When MnV2O4 (Fd-3m) is measured, a = 8.52 Å (cubic spinel, 298 K). When vuorelainenite (MnV$_2$O$_4$) is calculated with BLYP, the lattice constant a is 8.572 Å.
We ran r2SCAN, corrected for spin-orbit coupling on Sn$_2$Ta$_2$O$_7$ (Fd$\bar{3}$m) and found that its calculated E$_g$^dir is 1.63 eV.
When CsNO3 (P31) is calculated with DFT (PBE), the calculated E$_g$^dir is 3.39 eV.
Experiment gives Li2GeO3 (Cmc21) a volume of 10.66 Å³/atom (diffraction). When lithium metagermanate (Li$_2$GeO$_3$) (Cmc2$_1$) is calculated with MS2, the volume per atom is 10.6 Å3/atom.
In the lab, LiBr (Fm-3m) shows a band gap of 7.6 eV. When rock-salt lithium bromide (on the r2SCAN structure) is calculated with G0W0@r2SCAN, plus r2SCAN's shift by spin-orbit coupling, the calculated energy gap is 7.59 eV.
We ran revTPSS on Cs$_2$HgSe$_2$ (Pbam) and found that its E$_{form}$ is -0.93 eV per atom.
Measurements on Tl2Hg3Se4 (C2/c) find an optical gap of 1.57 eV (at an unstated temperature). When Tl$_2$Hg$_3$Se$_4$ (C2/c) is calculated with rev-vdW-DF2, the calculated energy gap is 0.91 eV.
As measured, Bi2I4O13 (P212121) has a = 5.683, b = 12.394, c = 16.849 Å (163 K, diffraction, on the paper's own axes). When Bi$_2$I$_4$O$_{13}$ (P2$_1$2$_1$2$_1$) is calculated with hybrid DFT (HSE06), the lattice constant a is 5.872 Å, the lattice constant b is 12.398 Å and the cell length c is 16.945 Å.